DFT results

We ran PBEsol on a (11-20)-oriented surface of TaNbCP in No. 187 (6.1 Å thin film) (remark: doubtful: the cells may differ in a second way, such as a distortion that only some of them made, so their differences needn't come from the stated change) and found that its density of states within about 0.2 eV of the Fermi level is 0.634 states/eV per atom.

We ran PBEsol on a (100)-oriented surface of MnP-type CrP (10.6 Å thin film) (remark: doubtful) and found that its surface energy is 2.9 J/m2.

We ran PBEsol on CdZrNi2In in No. 65 (remark: doubtful: the average over energy may be far from the value at the Fermi level itself, and can even change the other way) and found that its density of states within about 0.4 eV of the Fermi level is 0.610 states/eV per atom.

We ran PBEsol on CoAgCu3 in No. 44 and found that its magnetic moment is 0.3 μB/atom.

When O substituting for S in zinc-blende ZnS in No. 216 (site fraction 1/16) is calculated with PBEsol+D3, the substitution energy is -1.0 eV.

When V2AlGaO6 in No. 146 is calculated with vdW-DF2 (remark: doubtful), the density of states within about 0.4 eV of the Fermi level is 0.369 states/eV per atom and the spin polarisation near the Fermi level is 99.53 %.

When a sheet of TaSe2 in P63/mmc (3 layers) is calculated with optB88-vdW, the work function is 5.6 eV. Experiment gives TaSe2 (P63/mmc) a work function of 5.5 eV (film, 4 layers, in-situ ultraviolet photoemission).

When Si2GeC in No. 8 is calculated with PBEsol, the volume is 15 Å³/atom.